First-principles data

When a (001) film of GeO2 (about 11 Å thick, with Se for the outermost O) is calculated with PBE, the EA is 5.09 eV.
When the (11-20) Sn2ZnNiMg2 surface (space group R3m) (d_slab = 6.5 Å) is calculated with PBEsol, the mean NN distance is 2.598 Å, the distance between the top and bottom atomic planes of the slab is 4.715 Å and the separation of the closest pair of atoms is 2.510 Å.
We ran PBE on indium(III) antimonide (InSb) (space group Pmmn) and found that its density of states within about 0.2 eV of the Fermi energy is 0.423 states/eV per atom and its mean Fermi speed is 11.20 10⁵ m/s.
We ran PBEsol on the (110) surface of ZrTiO4 (space group Pmc21) (10.7 Å film) and found that its EA is 4.19 eV.
We ran PBE+U on the (100) surface of rutile VO2 (space group P42/mnm) (6.9 Å film) (remark: doubtful: the cells may be in different spin or electronic states, so their differences needn't come from the stated change) and found that its density of states within about 0.2 eV of the Fermi energy is 0.259 states/eV per atom.
We ran PBE on the (010) Ag3LiBr4 surface (space group C2/m) (d_slab = 10.2 Å) and found that its theoretical lowest direct band-gap energy E_dir is 1.339 eV.
We ran PBE on the (001) surface of SrI2 (space group Pnma) (8.5 Å film) and found that its mean NN distance is 3.144 Å, its distance between the top and bottom atomic planes of the slab is 9.104 Å and its separation of the closest pair of atoms is 2.942 Å.
When a (010) slab of barium selenite (BaSeO3) (space group P21/m) (d_slab = 11.3 Å) is calculated with PBE, the EA is 2.60 eV.
We ran PBEsol on a (110) surface slab of FePt (approx. thickness 8 Å, Co instead of the outermost Fe) and found that its magnetization M is 1.42 μB/atom.
When the (100) surface of GaAl4As5 (space group Imm2) (8.1 Å film) is calculated with HSE06@PBE, the theoretical band gap is 1.84 eV.
We ran PBE on N at the O position (next to 6 Mg) in ZnMg3O4 (space group Pm-3m) (on 1 of 16 sublattice sites) (remark: doubtful: the moment doesn't fit the electron count, so bands are partly filled on this k-mesh) and found that its total spin magnetic moment of the cell is 0.889 μB and its largest atomic spin magnetic moment is 0.175 μB.
When a neutral vacancy on the Al sublattice (site 1 of 2) in NbTaAl2N4O2 (space group P1) (30-atom host supercell) is calculated with HSE06+D3(BJ), the theoretical largest energy gap near the Fermi level is 1.771 eV, the theoretical energy separation between the highest filled and lowest empty states is 0.571 eV, the total spin magnetic moment of the cell is 3 μB and the largest atomic spin magnetic moment is 0.576 μB.
We ran PBE on a neutral vacancy on the O sublattice (site 2 of 4) in Si3GeO8 (space group C2) (24-atom host supercell) and found that its mean outward relaxation of the nearest neighbours around the defect is -0.316 Å.
When a sheet of TaTi2Se6 (space group C2/m) (2 layers) is calculated with rVV10, the density of states within about 0.2 eV of the Fermi energy is 0.485 states/eV per atom.
We ran PW91 on the (11-20) PdMnTe2 surface (space group P-3m1) (d_slab = 4.1 Å) (remark: doubtful: it includes the strain energy of another functional's geometry) and found that its specific surface energy is 0.28 J/m^2.
We ran LDA on a 2D sheet of Hf4Se5S3 and found that its EA is 5.34 eV.
We ran PBE+D3(BJ) on Pb3Ba (space group Pm-3m) and found that its theoretical band gap is 0.00 eV. Experimentally, Pb3Ba (R-3m) has a band gap of 0 eV (a metal, no gap).
When neutral interstitial N in AlInN2 (space group P3m1) (biaxial ε∥ = +1.5%, (0001) plane in the ordered lattice's basis, cell size 36 atoms, μi at pure-element values) is calculated with SevenNet-0 (machine-learned potential), the formation enthalpy is 1.42 eV.
When the (001) PbMg surface (space group Pmma) (d_slab = 16.0 Å) is calculated with PBE (remark: doubtful: it includes the strain energy of another functional's geometry), the specific surface energy is 0.38 J/m^2.
When the (100) PtCo2Ir surface (space group I-4m2) (d_slab = 7.3 Å) is calculated with PBEsol, the specific surface energy is 2.77 J/m^2.
We ran PBE on a neutral vacancy on the Ti sublattice in TiZrBa2O6 (space group Fm-3m) (40-site supercell, all Δμ = 0 relative to the elemental phases) and found that its formation enthalpy is 14.94 eV.
We ran MACE-MPA-0 (machine-learned potential) on a (101) slab of bismuth oxytelluride (Bi2O2Te) (space group I4/mmm) (d_slab = 7.7 Å) and found that its specific surface energy is 0.39 J/m^2.
When substitutional As in lonsdaleite-type elemental tin (with 25% arsenic) is calculated with LDA (remark: doubtful), the density of states within about 0.4 eV of the Fermi energy is 0.318 states/eV per atom.
When a 2D sheet of bismuth telluride iodide (BiTeI) (space group P3m1) (3 monolayers) is calculated with r²SCAN+SOC (remark: doubtful), the EA is 6.00 eV.
We ran r²SCAN+D3(BJ) on Br at the Se position (site 1 of 2) in Zn2SeTe (space group P2) (on 1 of 6 sublattice sites) and found that its ΔE_sub is 0.94 eV.
We ran PBEsol on SnSi2Ge3 (space group I-4m2) and found that its c33 is 116.8 GPa and its c44 is 55.05 GPa.
When the (11-20) AlGaP2 surface (space group P3m1) (d_slab = 7.7 Å) is calculated with rSCAN, the ionization potential (IP) is 6.02 eV.
When Sn2Si2SSe7 (space group P1) is calculated with r2SCAN, the average distance between Si and its 4 nearest neighbours is 2.259 Å.
When the (001) surface of Sr2PdO3 (space group Immm) (12.7 Å film) is calculated with PBEsol, the EA is 2.55 eV.
When NbTaY2O8 (space group P2) is calculated with PBE (remark: doubtful: it includes the strain energy of another functional's geometry), the enthalpy of mixing ΔH_mix from the P2/c end members YTaO4 and YNbO4 is 0.411 meV atom⁻¹.
We ran HSE06@PBE on a (001) slab of dibarium stannate (Ba2SnO4) (space group I4/mmm) (d_slab = 13.4 Å) and found that its theoretical lowest direct band-gap energy E_dir is 3.836 eV.
When SnGe3Se4 (space group P21/m) is calculated with rev-vdW-DF2, the mh* (harmonic average over directions) is 0.170 m_e.